PBEsol+D3(BJ) gives Bi2Sb2STe5 (P1) a volume per atom of 30.4 A^3/atom. PET-OMat-S (machine-learned potential) gives CaB6 (Pm-3m) a volume per atom of 10.2 A^3/atom. When it is measured, the volume is 10.17 Å³/atom (diffraction). GGA-PBEsol predicts that AlIn3P2As2 (Fmm2) has a volume per atom of 25.3 A^3/atom. PW91 predicts that fcc Cu has a volume per atom of 11.8 A^3/atom. Measurements on it find a volume of 11.81 Å³/atom (diffraction). GGA-PBEsol gives Nb3Au2 (I4/mmm) a volume per atom of 17.2 A^3/atom. As measured, it has a volume of 17.34 Å³/atom (diffraction). EAM (force field) predicts that W5Mo2 (Fmmm) has a volume per atom of 15.8 A^3/atom. r²SCAN predicts that SnSi5GeC5 (Pm) has a volume per atom of 12.7 A^3/atom. MACE-MPA-0 (machine-learned potential) predicts that Si4Ge3C (P-43m) has a volume per atom of 18.4 A^3/atom. GGA-PBE predicts that Ba2CaReS6 (I4/m) has a volume per atom of 25.3 A^3/atom. SevenNet-l3i5 (machine-learned potential) gives Al3Ga3PN5 (P1) a volume per atom of 12.4 A^3/atom. rigid-ion Morse (force field) gives alpha-quartz SiO2 (P3_221) a volume per atom of 12.7 A^3/atom. Experimentally, it has a volume of 12.54 Å³/atom (diffraction). GGA-PBEsol predicts that KNaSe (F-43m) has a volume per atom of 31.7 A^3/atom. As measured, KNaSe (Pnma) has a volume of 28.00 Å³/atom (diffraction). SevenNet-0 (machine-learned potential) predicts that WGe2 (I4/mmm) has a volume per atom of 15.5 A^3/atom. MEAM (force field) predicts that B20 PtAl has a volume per atom of 14.5 A^3/atom. SevenNet-0 (machine-learned potential) predicts that Ta2NbGe6 (C222) has a volume per atom of 16.5 A^3/atom. rSCAN gives rock-salt MgS a volume per atom of 17.6 A^3/atom. Experiment gives it a volume of 17.61 Å³/atom (diffraction). GGA-PBEsol predicts that Pt2GaSb (Pmn2_1) has a volume per atom of 17.7 A^3/atom. GFN1-xTB (tight binding) gives wurtzite SiGe (P63mc) a volume per atom of 23.2 A^3/atom. r²SCAN gives Si4Sn3Ge (Pm-3m) a volume per atom of 21.1 A^3/atom. DFT-LDA predicts that 3R-MoS2 has a volume per atom of 16.8 A^3/atom. Experimentally, it has a volume of 17.61 Å³/atom (diffraction). DFT-LDA gives TiTaNbC3 (P3m1) a volume per atom of 10.4 A^3/atom. r²SCAN gives Sr2Pd3AuGe4 (C222) a volume per atom of 20.3 A^3/atom. GGA-PBEsol predicts that K3TaNbSbO9 (Amm2) has a volume per atom of 12.6 A^3/atom. r²SCAN predicts that Cd3SeTe2 (P31m) has a volume per atom of 33.1 A^3/atom. CHGNet 0.3.0 (machine-learned potential) predicts that ilmenite NiTiO3 (R-3) (remark: not the ground state) has a volume per atom of 10.4 A^3/atom. Measurements on it find a volume of 10.11 Å³/atom (diffraction). PET-OMat-S (machine-learned potential) gives MgZnCd4Te6 (Cm) a volume per atom of 34.8 A^3/atom. GGA-PBEsol gives hcp Ni (P6_3/mmc) a volume per atom of 10.4 A^3/atom. Experimentally, Ni (Fm-3m) has a volume of 10.94 Å³/atom (diffraction). GGA-PBEsol gives corundum V2O3 a volume per atom of 9.4 A^3/atom. Experiment gives it a volume of 9.91 Å³/atom (diffraction). GGA-PBEsol gives InGa2AlO6 (Cm) a volume per atom of 11.0 A^3/atom. DFT-LDA predicts that InGaAlN3 (P2_1) has a volume per atom of 12.0 A^3/atom. SevenNet-0 (machine-learned potential) gives Cd2SnO4 (Pbam) a volume per atom of 13.3 A^3/atom. Experiment gives it a volume of 12.51 Å³/atom (diffraction). GGA-PBE gives Mo2CrN3 (R32) a volume per atom of 9.5 A^3/atom.